Experiment gives TiSi (Pnma) a = 6.55, b = 3.64, c = 4.99 Å (published cell of synthetic TiSi, on the paper's own axes). Experiment gives unstrained TiSi (Pnma) a density of 4.21 g/cm³ (X-ray). FeB-type TiSi (space group Pnma) (+2% uniaxial strain along [100]) was studied in DFT (PBE), where its lattice parameter a equals 6.667 Å, its cell parameter along the b axis equals 3.620 Å, its cell parameter along the c axis equals 4.990 Å, its calculated density equals 4.189 g/cm^3, its ⟨d$_{NN}$⟩ equals 2.484 Å and its minimum distance from Si to its nearest neighbors equals 2.402 Å. Within DFT (PBE), tetragonal Zr$_{2}$PbBaO$_{6}$ (space group P4/mmm, No. 123) is found to have a lattice parameter a of 4.210 Å, a cell parameter along the c axis of 8.413 Å, a calculated density of 6.938 g/cm^3, a ⟨d$_{NN}$⟩ of 2.273 Å, a minimum distance from Pb to its nearest neighbors of 2.968 Å and a longest Pb bond length in the first coordination shell of 2.977 Å. Within DFT (PBE), a two-dimensional structure of CuCl$_{2}$ (+3% uniaxial strain in its plane, at right angles to a shortest lattice vector, other dimensions held) is found to have a WF of 6.5 eV. Within PBE0@PBE, rock-salt KH is found to have a calculated min. direct gap of 5.229 eV. Within revPBE, Pb2Ge5Si5 (space group P3m1) is found to have a density of electronic states g(E) within roughly 0.4 eV on either side of the Fermi level of 0.116 states/eV per atom. monoclinic AlGaAs$_{2}$ (space group Cm, No. 8) was studied in DFT (PBEsol), where its enthalpy of formation equals -0.4 eV/atom. LiMnOS (space group P3m1) was studied in DFT (PBEsol), where its density of electronic states g(E) within roughly 0.2 eV on either side of the Fermi level equals 0.295 states/eV per atom, its mean Fermi speed equals 2.635 10⁵ m/s, its spin polarisation near the Fermi level equals -39.03 % and its max. atomic spin moment m$_{s}$ equals 1.880 Bohr magnetons. hexagonal AlScLa$_{2}$O$_{6}$ (space group P$\bar{6}$m2, No. 187) was studied in DFT (PBE), where its hole conductivity effective mass (directional harmonic mean) equals 2.338 m₀. Ag8Sb3As (space group P4mm) was studied in DFT (PBEsol), where its volume per atom equals 20 Å³/atom. As measured, CdSiAs2 (I-42d) has a band gap of 1.55 eV (chalcopyrite, 298 K, direct). Within HSE06@PBE, chalcopyrite CdSiAs$_{2}$ is found to have a calculated band-gap energy of 1.0 eV. cubic SnLiMg (space group F$\bar{4}$3m, No. 216) (+2% uniaxial strain along [111]) was studied in SCAN, where its density of electronic states g(E) within roughly 0.2 eV on either side of the Fermi level equals 0.413 states/eV per atom, its mean Fermi speed equals 8.725 10⁵ m/s, its strain energy equals 1.210 meV atom⁻¹ and its uniaxial stress σ (positive in tension) equals 0.899 GPa. Sr3CoRuO6 (space group C2/c) was studied in PBE+U, where its volume per atom equals 14 Å³/atom. Within DFT (PBE), trigonal Lu$_{2}$Y$_{2}$La$_{2}$O$_{9}$ (space group P3m1, No. 156) is found to have a volume per atom of 14 Å³/atom. rhombohedral AlYO$_{3}$ (space group R$\bar{3}$c, No. 167) (+1.5% uniaxial strain along [0001], other dimensions held) was studied in DFT (PBEsol), where its strain energy equals 2.333 meV atom⁻¹ and its uniaxial stress σ (positive in tension) equals 5.322 GPa. Experimentally, unstrained GaAs (cubic, F-43m) has a band gap of 1.42 eV (direct). Within HSE06 hybrid DFT, zinc-blende GaAs (space group F-43m) (-1.5% biaxial strain in the (001) plane) is found to have a calculated min. direct gap of 1.121 eV. Within WC, tetragonal ScTlF$_{4}$ (space group P4/mmm, No. 123) is found to have a calculated band-gap energy of 4.4 eV. Within HSE03, Al2PAs (space group P3m1) (on the lattice of Ga2PAs) is found to have a calculated band-gap energy of 2.2 eV. trigonal NiCoWSi$_{6}$ (space group P3m1, No. 156) was studied in DFT (PBE), where its density of electronic states g(E) within roughly 0.2 eV on either side of the Fermi level equals 0.278 states/eV per atom. Within DFT-LDA, monoclinic SnTiZr$_{2}$S$_{8}$ (space group C2/m, No. 12) (+1.6% biaxial strain in the (100) plane) is found to have a strain energy of 2.391 meV atom⁻¹ and an average in-plane normal stress (+ tensile, − compressive) of 1.119 GPa. Within DFT (PBEsol), orthorhombic Zn$_{3}$Hg$_{2}$SeTe$_{4}$ (space group Imm2, No. 44) (+3% biaxial strain in the (001) plane) (remark: doubtful) is found to have a strain energy of 8.172 meV atom⁻¹. cubic AlCuRu (space group F$\bar{4}$3m, No. 216) (on the lattice of CoCuAl) was studied in DFT (PBEsol), where its ⟨d$_{NN}$⟩ equals 2.363 Å and its mean distance between the ruthenium site and the 4 closest atoms equals 2.363 Å. tetragonal InCd$_{2}$SbO$_{2}$ (space group I4/mmm, No. 139) (at 2.5 GPa) was studied in DFT (PBEsol), where its lattice parameter a equals 4.316 Å, its cell parameter along the c axis equals 11.55 Å, its calculated density equals 7.615 g/cm^3, its ⟨d$_{NN}$⟩ equals 2.357 Å, its minimum distance from Cd to its nearest neighbors equals 2.270 Å and its longest Cd bond length in the first coordination shell equals 2.270 Å. Within DFT-LDA, monoclinic Ge$_{3}$Si$_{3}$N$_{8}$ (space group C2, No. 5) (remark: doubtful) is found to have a hole conductivity effective mass (directional harmonic mean) of 1.329 m₀. tetragonal TiHfPb$_{2}$O$_{6}$ (space group I4mm, No. 107) was studied in DFT (PBEsol), where its volume per atom equals 13 Å³/atom.